Calculations on CuNi(CN)4 [Cmcm] with r2SCAN+rVV10 yield an enthalpy of formation of 0.4 eV/atom. With QSGW with the vertex, we obtain for K2ZnTe2 [Ibam] a bandgap Eg (QSGW + vertex) of 3.86 eV and an Eg^dir (QSGW + vertex) of 3.96 eV. Measurements on it find a band gap of 3.0 eV (powder, optical).